First-principles data

crystal, space group, case, functional, remark, result, observed
Al3CuS3Te2, P-62m, -, DFT (LDA), -, density of states N(E) averaged over approximately EF ± 0.2 eV 0.212 states/eV per atom, -
trigonal Hf₃W₃Zr₂C₄, P3m1, -, PET-MAD-S 1.6 (machine-learned potential), -, cell volume per atom 15 Å³/atom, -
AlTaSe₂Te₂, -, "isolated sheet, +1.5% uniaxial strain along the shortest lattice vector", DFT-PBEsol, doubtful, strain-induced change in total energy 1.152 meV atom⁻¹, -
Sn4SSeTe2, Pm, -, rVV10, -, conduction-band effective mass 0.20 m_e, -
cubic SbRb₃, Fm3̄m, -, SCAN, -, cell volume per atom 43 Å³/atom, -
zinc-blende gallium arsenide, -, -, DFT-HSE06, -, calculated band gap Eg 1.4 eV, "band gap 1.42 eV (298 K, direct)"
cubic ZrFe₂C, Fm3̄m, -, DFT-PBEsol, -, density 8.197 g/cm^3; mean NN distance 2.418 Å; unit cell dimension a 5.585 Å; mean distance between the zirconium site and the 8 closest atoms 2.418 Å, -
fluorite-type lutetium dihydride, Fm3̄m, -, PET-OMat-S (machine-learned potential), -, cell volume per atom 11 Å³/atom, volume 10.62 Å³/atom (diffraction)
orthorhombic ZrNbMn, Imma, [001] axis strained uniaxially by -0.8%, DFT-PBE, -, density of states N(E) averaged over approximately EF ± 0.2 eV 0.885 states/eV per atom; DOS spin polarization near EF 10.05 %; maximum local spin moment 0.501 μB; strain-induced change in total energy 0.411 meV atom⁻¹; stress along the uniaxial loading direction (positive for tension) -0.848 GPa, -
thortveitite-type indium disilicate, -, -, DFT (LDA), doubtful, hole effective mass (harmonic mean over directions) 1.981 m_e, -
hexagonal CeZn₅, P6/mmm, ε_biax = -1.2% in the (112̄0) plane, DFT-PBEsol, -, net magnetic moment μ 0.1 Bohr magnetons per atom, -
FeMn, Pm-3m, at 10 GPa, MS2, -, density of states N(E) averaged over approximately EF ± 0.2 eV 0.740 states/eV per atom; mean carrier speed at the Fermi energy 4.475 10⁵ m/s; DOS spin polarization near EF 77.81 %; maximum local spin moment 2.309 μB, -
orthorhombic WTi₃Si₂Ge₂, Pmm2, -, WC, -, calculated band gap Eg 0.0 eV, -
trigonal WMoIr₃Al₇, P312, -, MACE-MPA-0 (machine-learned potential), -, modulus of rigidity (Hill average) 68.61 GPa; E_VRH 181.8 GPa; C11 266.1 GPa; C12 149.7 GPa; C13 113.3 GPa; C33 274.9 GPa, -
NaCl-type cesium bromide, -, ε_biax = -3% in the (001) plane, PBEsol+D3(BJ), without LO-TO splitting, maximum zone-center phonon frequency (no LO-TO splitting) 109 cm⁻¹, unstrained CsBr (Pm-3m): highest zone-centre phonon 76.39 cm⁻¹ (measured phonon dispersion)
tetragonal Mg₂HfSnO₆, P4/mmm, -, SevenNet-0 (machine-learned potential), -, E_form -2.1 eV per atom, -